DFT results

Q: What does MS-B86bl give for vanadium ditelluride [R3m] (at 0.5 GPa)?
A: The average DOS within approximately ±0.2 eV of the Fermi level is 0.314 states/eV per atom, the Fermi velocity averaged over the Fermi surface is 2.070 10⁵ m/s, the spin polarisation of the electronic states near the Fermi level is 11.64 % and the largest on-site spin moment is 1.121 μB.

Task: estimate the TASK result for intermetallic Rh₄CuAl₃ [R3̄m].
Answer: theoretical band gap 0.00 eV

Task: estimate the PBEsol result for intermetallic PtAuAg₂ [R3̄m] (uniaxial [0001] strain of -1.2%) (remark: doubtful).
Answer: E_strain 1.407 meV atom⁻¹

Q: What does RPA@r²SCAN give for TiRu₃CN₃ [P3m1]?
A: The ΔEf is 0.15 eV per atom.

Q: What does r2SCAN give for intermetallic W₃FeCo₄ [I4/mmm] (in the Cr₃FeCo₄ lattice) (remark: doubtful: this method may have relaxed the cell to another structure than the given one)?
A: The largest on-site spin moment is 2.237 μB.

Q: What does PBEsol give for gadolinium stannate [Fd3̄m] ([110], [001] shear strain component = +1.8%)?
A: The largest on-site spin moment is 6.783 μB, the E_strain is 1.198 meV atom⁻¹ and the τ is 1.626 GPa.
Measurements on unstrained Gd2Sn2O7 (pyrochlore, Fd-3m) find an ordered moment of 6 μB (for Gd, 0.1 K, powder neutron diffraction).

Task: estimate the PET-MAD-S 1.6 (machine-learned potential) result for Ba3LaTa4Ir4 [I4mm].
Answer: C44 18.38 GPa, Poisson's ratio from the Hill-averaged bulk and shear moduli 0.246, aggregate compressional wave velocity VP 2.684 km s⁻¹, transverse wave speed cT in a polycrystalline solid 1.558 km s⁻¹ and Debye temperature ΘD from the average sound velocity 171.6 K

Task: estimate the r2SCAN result for Cu₂MnSbS₄ [Fmm2] (up-up-down spin configuration).
Answer: average DOS within approximately ±0.4 eV of the Fermi level 0.368 states/eV per atom, spin polarisation of the electronic states near the Fermi level 13.69 % and largest on-site spin moment 3.917 μB

Q: What does vdW-DF-C09 give for nickel cobalt silicide (NiCoSi) [P4/nmm]?
A: The magnetic moment is 0.00 μB/atom.

Task: estimate the PBEsol result for BaSrHgP2 [Cmc21].
Answer: conduction-band effective mass 0.15 m_0

Task: estimate the PBEsol+SOC result for strontium ruthenium aluminum selenide (Sr₂RuAlSe₆) [Fm3̄m].
Answer: average DOS within approximately ±0.2 eV of the Fermi level 0.910 states/eV per atom, largest on-site spin moment 0.710 μB and maximum magnitude of the site-projected orbital moment 0.007 μB

Q: What does N12 give for nickel copper germanide (Ni₆CuGe) [P6̄m2] (uniaxial [11̄00] strain of +1%)?
A: The magnetic moment is 0.14 μB/atom.

Task: estimate the GW (G₀W₀@r²SCAN) result for ZnIn₃AsSe₄ [P1] (P1 configuration, 39% heteroatomic pairs).
Answer: theoretical band gap 1.60 eV

Q: What does optB88-vdW give for intermetallic Zr₄Ni₅Pt₃Sn₄ [P4̄3m]?
A: The average DOS within approximately ±0.4 eV of the Fermi level is 0.586 states/eV per atom.

Task: estimate the optB86b-vdW result for intermetallic Ti₂Nb₂WRu₃ [I4mm].
Answer: theoretical band gap 0.00 eV

Task: estimate the r²SCAN+D3(BJ) result for ordered ZrPtSe₂.₅Te₁.₅ [P3m1] (biaxial ε∥ = -2.4%, (0001) plane).
Answer: average DOS within approximately ±0.4 eV of the Fermi level 0.257 states/eV per atom, E_strain 13.36 meV atom⁻¹ and average in-plane stress (σxx + σyy)/2 (tensile > 0) -3.632 GPa

Task: estimate the rev-vdW-DF2 result for intermetallic AgCuZn₄ [C2/m].
Answer: average DOS within approximately ±0.2 eV of the Fermi level 0.209 states/eV per atom

Task: estimate the LDA result for intermetallic FeCoPt [P6₃/mmc] (at 6 GPa).
Answer: mean atomic volume 11.8 Å^3/atom

Q: What does HSE06 give for AlSiSb [P3m1] (biaxial ε∥ = +3%, (112̄0) plane)?
A: The theoretical band gap is 0.31 eV.

Task: estimate the optB88-vdW result for CoTe [I4/m].
Answer: average DOS within approximately ±0.2 eV of the Fermi level 0.816 states/eV per atom

Q: What does PET-OMat-S (machine-learned potential) give for FeBiTe [P21/c]?
A: The ΔEf is 0.02 eV per atom.

Q: What does PBEsol give for ordered YAgHf₀.₅Zr₀.₅S₄ [C2/m]?
A: The conduction-band effective mass is 0.32 m_0.

Task: estimate the PET-MAD-S 1.6 (machine-learned potential) result for platinum aluminum silicide (Pt₆Al₈Si) [R3̄].
Answer: lowest zone-center optical phonon frequency (negative if imaginary) 85.35 1/cm

Task: estimate the r2SCAN result for Pt3CuAl3 [R3m].
Answer: ρ_calc 11.81 g/cm3, mean NN distance 2.580 Å, cell length a 2.824 Å, unit cell dimension c 44.59 Å and average of the 12 shortest interatomic distances from the Pt site 2.796 Å